At the r2SCAN level, an arsenic dopant on a silicon site (AsSi) in tantalum silicide Ta2Si (space group I4/mcm) (x_As = 6.25%) shows a mean density of states in a window of roughly ±0.4 eV centred on EF of 0.547 states/eV per atom.

At the PBEsol level, Si2CGe (11-20) (space group P3m1) (3.4 Å thick) shows an electron affinity (EA) of 4.29 eV.

At the PBEsol level, the cobalt nickel silicide CoNiSi4 (space group P-1) shows an a of 3.769 angstrom, a cell length b of 6.532 angstrom and a lattice parameter c of 6.536 angstrom.

According to optB86b-vdW, a 2D sheet of nickel selenide NiSe (space group P4/nmm) (number of layers: 4) has a mean density of states in a window of roughly ±0.2 eV centred on EF of 1.157 states/eV per atom.

At the r2SCAN level, a neutral vacant germanium site (VGe) (4-fold site) in Ge3Si3N8 (space group R-3m) (supercell size: 28 atoms) shows a largest on-site spin moment of 0.274 μ_B.

According to MACE-MPA-0 (machine-learned potential), the (11-20) surface of titanium tungsten nitride TiWN2 (space group P-6m2) (4.3 Å thick) has a surface energy σ of 2.16 J/m².

At the PBE level, the (100) surface of WMoSi4 (space group C2/m) (15.7 Å film) shows a mean NN distance of 2.576 angstrom, a film thickness measured between the outermost atomic centers of 14.25 angstrom and a closest atom–atom distance of 2.527 angstrom.

At the r2SCAN+D4 level, intermetallic Au3Cu (111) (space group Pm-3m) (11.5 Å thick) (remark: doubtful: it includes the strain energy of another functional's geometry) shows a surface energy σ of 1.23 J/m².

At the LDA level, the (311) surface of Cu (space group Fm-3m) (14.0 Å film) shows a mean density of states in a window of roughly ±0.2 eV centred on EF of 0.320 states/eV per atom.

At the r2SCAN level, intermetallic Co2Cu (space group P2/m) (remark: doubtful: it includes the strain energy of another functional's geometry) shows a ΔHf of 0.11 eV atom⁻¹.

According to LDA, a sheet of CdI2-type GeI2 (space group P-3m1) (2 layers) has a calculated minimum vertical band gap of 2.189 eV. Experiment gives bulk GeI2 (P-3m1) a band gap of 2.59 eV (optical measurement).

At the PBEsol level, cubic Na3SbS4 (001) (7.1 Å thick) shows a calculated band-gap energy of 2.19 eV.